Calculated properties

| Crystal | Symmetry | Functional | Volume [A^3/atom] | experimental value |
|---|---|---|---|---|
| Mn3Cr2Si3O12 | Ia-3d | r2SCAN+U | 10 | volume 10.22 Å³/atom (diffraction) |
| monoclinic Ba₂O(SO₄) | P2₁/c, #14 | r2SCAN | 18 | - |
| Mg2CdSe3 | P63mc | r2SCAN+rVV10 | 27 | - |
| monoclinic Mg₁₂CdZn₂₃O₃₆ | Cm, #8 | r2SCANh | 12 | - |
| L12 MgPt₃ | - | revTPSS | 15 | MgPt3 (P4/mmm): volume 14.00 Å³/atom (diffraction) |
| Hf2Zr2C3 | C2/c | r2SCAN | 15 | - |
| zinc-blende BeS | F-43m | r2SCAN+rVV10 | 14 | - |
| tetragonal Ag₂BeSiS₄ | I-4, #82 | HSE06 | 19 | - |
| Pd2In | Pnma | PBEsol | 16 | - |
| rhombohedral Pt₃Se₄ | R-3m, #166 | r2SCAN+rVV10 | 20 | - |
| trigonal TiTaN | P3m1, #156 | r2SCAN+rVV10 | 13 | - |
| cubic Cu₂TiGa | Fm-3m, #225 | r2SCAN | 13 | - |
| Zr4Ni3As8 | P-4m2 | r2SCAN | 17 | - |
| Heusler Co₂FeGa | - | r2SCAN | 11 | volume 11.80 Å³/atom (diffraction) |
| monoclinic manganese metasilicate | C2/c, #15 | r2SCAN+U | 12 | MnSiO3 (P-1): volume 11.60 Å³/atom (diffraction) |
| layered hexagonal MgMoN₂ | - | r2SCAN+rVV10 | 10 | volume 9.68 Å³/atom (298 K, diffraction) |
| tetragonal Pb₇BiAl₁₆Te₃₂ | I422, #97 | HSEsol | 31 | - |
| orthorhombic Sr₄Zr₃O₁₀ | Pbca, #61 | HSE06 | 14 | - |
| trigonal NaZr₃Te₆ | P-3m1, #164 | optB86b-vdW | 29 | - |
| BiMg2O4 | Pmna | r2SCAN | 13 | - |
| orthorhombic Ba₃InAs₃ | Cmce, #64 | r2SCAN+rVV10 | 34 | Ba3InAs3 (Pnma): volume 32.86 Å³/atom (diffraction) |
| orthorhombic SrHo₈Cu₈Pb₇ | Fmm2, #42 | r2SCAN | 23 | - |
| trigonal Ti₄CuO₂ | P-3m1, #164 | r2SCAN | 12 | - |
| orthorhombic Hf₃B₃C | Cmcm, #63 | r2SCAN+rVV10 | 11 | - |